Computed values

monoclinic Cs2AuCuO2 in C2/m, (010)-oriented surface, thickness t = 11.6 Å; r2SCANh; computed energy gap: 1.8 eV
trigonal InGaNSb in P3m1, (11-20)-oriented surface, thickness t = 5.8 Å; PBEsol; mean nearest-neighbor separation: 2.129 Å; slab thickness between the outermost nuclei: 4.897 Å; shortest interatomic distance: 1.853 Å
zinc-blende ZnSe in F-43m, (110) surface, 17.9 Å film; PBE; electron affinity: 3.9 eV; vs experimental value: electron affinity 4.12 eV ((110) face, photoemission ionisation energy minus band gap)
rhombohedral WSeTe in R3m, two-dimensional structure, 1 ML; LDA; formation energy from the elements: -0.3 eV atom⁻¹
hexagonal ThNiIn in P-62m, (10-10)-oriented surface, thickness t = 18.8 Å; PBEsol; workfunction: 3.2 eV
Bi3Te2Se in P3m1; LDA; computed HOMO-LUMO energy gap ΔE_HL: 0.094 eV
orthorhombic Ta2O5 in Cmmm, (010)-oriented surface, thickness t = 13.0 Å; PBE; valence band maximum below the vacuum level: 5.6 eV
rhombohedral Ga2SeS in R3m, two-dimensional structure, 1 ML; RPBE+D3(BJ) (remark: doubtful); electron affinity: 3.8 eV